Calculated properties

crystal & symmetry & system & theory & remark & result & observed \\
\hline
MnGaSi & I4/mmm & - & r²SCAN & - & magnetic moment 0.00 μB per atom & - \\
Sc$_{5}$Zr$_{4}$TiCo$_{5}$Ni$_{5}$As$_{10}$ & R3m & - & r2SCAN with the gap of HSE06, with independent particles & - & film k at 365 nm 2.55; film refractive index at 365 nm 3.89 & - \\
BaTiTeO$_{6}$ & Pmc2$_{1}$ & - & HSE & - & calculated E$_{g}$^dir 3.53 eV; calculated E$_{g}$ (with SOC) 3.15 eV & - \\
Ta$_{2}$Mo$_{2}$O$_{11}$ & C2/m & - & r²SCAN & - & shear modulus G 50 GPa; E 118 GPa & - \\
LiNi$_{4}$O$_{5}$ & I4/m & - & r²SCAN & - & enthalpy of formation -1.30 eV/atom & - \\
Cu$_{2}$GeTe$_{2}$Se & Imm2 & - & r2SCAN+rVV10 & - & shear modulus G 25 GPa; E 67 GPa & - \\
fcc Ga & - & - & r2SCAN+rVV10 & - & enthalpy of formation 0.13 eV/atom & - \\
Hg$_{9}$Al$_{2}$Ge$_{4}$F$_{24}$ & P$\bar{1}$ & wavelength: 633, thickness: 10 & r2SCAN+D4 & - & variation of reflectance R with polarisation at 633 nm 26 points & - \\
Sc$_{2}$MoB$_{5}$ & Cmcm & - & r²SCAN & - & calculated E$_{g}$ 0.00 eV & - \\
BaRu$_{2}$Sb$_{2}$ & I4/mmm & - & r²SCAN & - & V/N 24.6 Å^3/atom & - \\
perovskite CdSnO$_{3}$ & - & - & DD-RSH-CAM with spin-orbit coupling & - & calculated E$_{g}$ 3.54 eV & band gap = 3.0 eV (powder) \\
Co7ZnB4 & Amm2, #38 & (010) face & r²SCAN & - & surface energy σ 2.63 J/m2 & - \\
MgCdZn$_{2}$Sb$_{4}$ & P2$_{1}$ & temperature: 900, bands: hse06, carriers: holes, doping: 19 & phonons at Γ and the response to a field (r2SCAN) & - & static dielectric constant used in AMSET 25.1; effective polar-mode energy E$_{po}$ 15 meV & - \\
PbPt$_{4}$Rh$_{3}$O$_{8}$ & R$\bar{3}$m & - & r²SCAN & - & ρ$_{calc}$ 11.56 g cm⁻³; energy relative to competing phases 167 meV atom⁻¹; cohesive energy E$_{c}$ 4.65 eV/atom; N(E$_{F}$) 0.22 per eV per atom & - \\
CaGeN$_{2}$ & P4$_{1}$2$_{1}$2 & (101) surface plane & r²SCAN & - & surface energy σ 1.27 J/m2 & - \\
HoTm & P4/mmm & - & r²SCAN & 4f moments left out & magnetic moment 0.00 μB per atom & - \\